Crystal; Space group; Functional; ΔEf [eV per atom]; measured
monoclinic La5Re2O12; C2/m, monoclinic; r2SCAN; -3.08; -
Mg3SiS4Br2; P-1; r2SCAN; -1.42; -
Cs2K2BeP2; R-3m; LAK; -0.51; -
beta-SrBr2; Fm-3m; r2SCAN+rVV10; -2.40; SrBr2 (P4/n): formation enthalpy -718.1 kJ/mol (quoted from a thermochemical compilation)
orthorhombic TmAu; Cmcm, orthorhombic; PBE; -0.92; -
Sr2CrTcO6; P4/mmm; r2SCAN; -2.57; -
monoclinic SrCuMn2O6; C2/m, monoclinic; r2SCAN; -2.05; -
monoclinic AgSbS2; P2/c, monoclinic; r2SCAN+rVV10; -0.17; AgSbS2 (phase not stated): formation enthalpy -103 kJ/mol (298 K, EMF)